PBE0 gives rocksalt barium sulfide (#225) (biaxially strained by +1.5% in the (111) plane) a calculated minimum direct band gap of 4.143 eV. Measurements on unstrained BaS (NaCl type, Fm-3m) find a smallest direct gap of 3.94 eV (single crystal, 2 K, direct gap at X point).

DFT (PBEsol) predicts that lithium cyanamide (#139) (biaxially strained by +3% in the (001) plane) has an aggregate compressional wave velocity VP of 6.608 km/s, a polycrystalline transverse sound velocity of 3.162 km/s and a θD from elastic constants of 461.1 K.

MACE-MPA-0 (machine-learned potential) predicts that Ru2GeTi (#123) has an elastic stiffness constant C44 of 97.81 GPa, a Poisson's ratio from the Hill-averaged bulk and shear moduli of 0.309, an aggregate compressional wave velocity VP of 6.431 km/s, a polycrystalline transverse sound velocity of 3.379 km/s and a θD from elastic constants of 465.6 K. Measurements on Ru2GeTi (Fm-3m) find a Debye temperature of 487 K (polycrystal, calorimetric, low-temperature heat capacity).

PET-MAD-S 1.6 (machine-learned potential) predicts that zincblende cadmium sulfide has a mean atomic volume of 25.4 Å^3/atom. When it is measured, the volume is 24.81 Å³/atom (diffraction).

DFT (PBEsol) gives potassium telluride (#225) a bulk modulus of 15 GPa.

DFT-LDA predicts that tetragonal lead tungstate has a mean atomic volume of 14.1 Å^3/atom. Experimentally, PbWO4 (I41/a) has a volume of 14.87 Å³/atom (1 K, diffraction).

PET-MAD-S 1.6 (machine-learned potential) predicts that WMoBSi (#156) has a modulus of rigidity (Hill average) of 138.2 GPa, a polycrystalline Young's modulus (Hill) of 347.0 GPa, an elastic stiffness constant C11 of 357.9 GPa, an elastic stiffness constant C12 of 134.2 GPa, an elastic stiffness constant C13 of 188.0 GPa and an elastic stiffness constant C33 of 412.5 GPa.

PET-MAD-S 1.6+D3(BJ) (machine-learned potential) gives rutile tin dioxide (#136) an average lattice thermal conductivity at 300 K of 42.47 W/m·K, a phonon thermal conductivity κph in the plane normal to c at 300 K of 35.50 W/m·K, a κL,c(300 K) of 56.41 W/m·K and an isotopically pure lattice thermal conductivity κ_pure at 300 K, averaged over x, y and z of 45.05 W/m·K. In the lab, it shows a thermal conductivity of 30.4 W/(m K) (328 K), a thermal conductivity of 55 W/(m K) (rutile, in the basal plane) and a thermal conductivity of 51.4 W/(m K) (tetragonal, single crystal, along c, 298 K, laser flash).

PBE+D3(BJ) gives ordered AlP0.5Sb0.5 (#115) (uniaxial strain ε = +1% along [100]) a calculated bandgap energy of 0.58 eV.

DFT-LDA predicts that Na2In2Se3S (#8) has a reciprocal of the direction-averaged inverse hole effective mass of 0.614 m_e and a ΔE_mix vs. R-3m NaInS2 and R-3m NaInSe2 of 5.919 meV/atom.

r2SCAN meta-GGA gives PdAuGaSb (P3m1) a lowest optical phonon frequency at Γ (imaginary shown as negative) of 61.28 cm^-1.

rigid-ion Morse (force field) predicts that calcium oxide (uniaxial strain ε = +3% along [001]) has a total energy per atom referenced to zero strain of 8.431 meV/atom and a uniaxial stress (+ tensile, − compressive) of 6.190 GPa.

r2SCAN meta-GGA gives aluminum (#166) a density of electronic states g(E) within roughly 0.4 eV on either side of the Fermi level of 0.203 states/eV per atom.

DFT-LDA predicts that ScAlN2 (P4/mmm) (+3.6% uniaxial strain along [110]) has a calculated minimum direct band gap of 0.492 eV.

r2SCAN meta-GGA gives hcp rhenium (#194) (biaxially strained by +1.2% in the (0001) plane) (remark: without LO-TO splitting) a highest phonon wavenumber at q = 0 (without LO–TO splitting) of 107 cm^-1.

DFT-LDA gives CaCd2P2 (#164) a mean atomic volume of 20.9 Å^3/atom. As measured, it has a volume of 22.28 Å³/atom (diffraction).

DFT-LDA gives LaZn3 (Pm-3m) a density of electronic states g(E) within roughly 0.2 eV on either side of the Fermi level of 0.942 states/eV per atom.

DFT (PBE) gives zinc selenide (biaxially strained by -0.75% in the (001) plane) a reciprocal of the direction-averaged inverse hole effective mass of 0.222 m_e, a total energy per atom referenced to zero strain of 0.751 meV/atom and a mean in-plane stress σ∥ (positive = tensile) of -0.568 GPa. Measurements on unstrained ZnSe (F-43m) find a hole mass of 0.6 m_e (density-of-states).

DFT (PBEsol) gives RuWMo2 (#225) a lowest optical phonon frequency at Γ (imaginary shown as negative) of -58.33 cm^-1.

PBE+D3 predicts that B1 lithium bromide has a reciprocal of the direction-averaged inverse hole effective mass of 1.039 m_e.

DFT (PBEsol) predicts that akimotoite (magnesium metasilicate) (under 12 GPa) has a mean atomic volume of 8.4 Å^3/atom. In experiments on MgSiO3 (R-3) at ambient pressure, the volume is 8.75 Å³/atom (diffraction).

DFT (PBEsol) predicts that IrAl3 (#194) has a calculated bandgap energy of 0.00 eV.

PET-OMAD-S (machine-learned potential) predicts that In2AlNAs2 (#119) has a mean atomic volume of 21.7 Å^3/atom.

DFT (PBEsol) gives L12 Pt3Sn (Pm-3m) a mean atomic volume of 16.1 Å^3/atom. Measurements on it find a volume of 16.00 Å³/atom (diffraction).

DFT (PBEsol) predicts that anatase (titanium dioxide) (biaxially strained by +4.5% in the (110) plane) has a mean atomic volume of 11.8 Å^3/atom. When unstrained TiO2 (I41/amd) is measured, the volume is 12.01 Å³/atom (diffraction).

DFT (PBEsol) gives ordered K1.25Na0.75S (#215) a heat of formation of -1.03 eV atom⁻¹.

DFT (PBEsol) gives AlB2N3 (I-4m2) (-1.6% biaxial strain in the (001) plane) a modulus of rigidity (Hill average) of 223.6 GPa, a polycrystalline Young's modulus (Hill) of 546.9 GPa, an elastic stiffness constant C11 of 738.5 GPa, an elastic stiffness constant C12 of 45.72 GPa and an elastic stiffness constant C13 of 182.6 GPa.

PET-OMat-S (machine-learned potential) predicts that GaAl2P2N (Cm) has a bulk modulus of 99 GPa.

DFT (PBEsol) predicts that PtIn2 (#225) has an elastic stiffness constant C44 of 32.83 GPa, a Poisson's ratio from the Hill-averaged bulk and shear moduli of 0.369, an aggregate compressional wave velocity VP of 3.699 km/s, a polycrystalline transverse sound velocity of 1.686 km/s and a θD from elastic constants of 203.2 K.

DFT (PBEsol) predicts that TaMo3 (#123) (remark: doubtful) has a density of electronic states g(E) within roughly 0.2 eV on either side of the Fermi level of 0.512 states/eV per atom.

HSE06@PBE predicts that Zn3STe2 (#119) has a calculated bandgap energy of 1.97 eV.

DFT (PBEsol) predicts that cobalt aluminide (#123) (at the lattice parameters of TaAl) has a c-axis Drude plasma frequency of 5.790 eV, an orientationally averaged ρλ figure of merit of 7.827 10⁻¹⁶ Ω m², a ρ0λ within the basal plane of 8.315 10⁻¹⁶ Ω m² and an out-of-plane (c-axis) ρλ product of 7.006 10⁻¹⁶ Ω m².